Calculated properties

| formula | space group | theory | result | experiment |
|---|---|---|---|---|
| Be2NbSi2N5 | #156 | DFT-r2SCAN | magnetic moment per atom 0.00 Bohr magnetons per atom | - |
| ScAlCO | #186 | r²SCAN+D4 | volume 11.5 Å³ per atom | ScAlCO (R-3m): volume 11.55 Å³/atom (293 K, diffraction) |
| NIO3 | #62 | r²SCAN+rVV10 | ΔEf -0.17 eV per atom | - |
| Hf2Zr3P2Te4 | #166 | r²SCAN+rVV10 | ΔEf -1.23 eV per atom | - |
| CdBrCl | #160 | DFT-PBE | volume 32.1 Å³ per atom | - |
| BaHfS3 | #194 | r²SCAN+rVV10 | volume 24.9 Å³ per atom | - |
| Pb2HgCrO6 | Cmc21 | DFT-HSE06 | theoretical min. direct gap 2.59 eV | - |
| CdPdCl6 | #163 | r²SCAN+rVV10 | energy required to liberate one Cl2 molecule 0.85 eV per molecule; first-stage gravimetric Cl2 release capacity 8.2 % | - |